{"compound": "Ag2CoCu2", "space_group": "P3m1, trigonal", "system": "under 16 GPa", "method": "HISS", "magnetic moment [Bohr magnetons per atom]": 0.40}
{"compound": "rubidium azide", "space_group": "P4/mmm, tetragonal", "method": "HSE06", "calculated smallest direct gap [eV]": 5.062}
{"compound": "AuCaLi", "space_group": "Imm2, orthorhombic", "measured": "AuCaLi (Pnma): band gap = 0 eV (metallic, no gap)", "method": "HSE06", "calculated electronic band gap [eV]": 0.00}
{"compound": "BaH6OsSr", "space_group": "F-43m, cubic", "method": "PBEsol", "ΔE_f [eV/atom]": -0.60}
{"compound": "AuIn2Ti", "space_group": "P4/mmm, tetragonal", "system": "uniaxial strain ∥ [001]: -3.6%, transverse dimensions constant", "method": "PBEsol+DMFT", "largest screened d-shell local moment in the paramagnetic phase [μB]": 0.244, "largest instantaneous d-shell magnetic moment [μB]": 1.709, "mass enhancement factor": 1.217}
{"compound": "Au6GaHf3Zn2", "space_group": "Immm, orthorhombic", "system": "in the unit cell of Hf3Rh6Zn2Ga", "method": "HSEsol", "density of electronic states g(E) within roughly 0.4 eV on either side of the Fermi level [states/eV per atom]": 0.215}
{"compound": "InSnZr", "space_group": "Cmcm, orthorhombic", "method": "r²SCAN", "ΔE_f [eV/atom]": -0.42}
{"compound": "Br2I2InKRb2", "space_group": "P2/m, monoclinic", "method": "PBEsol", "remark": "doubtful", "hole eff. mass (directional harmonic avg.) [m_0]": 1.238}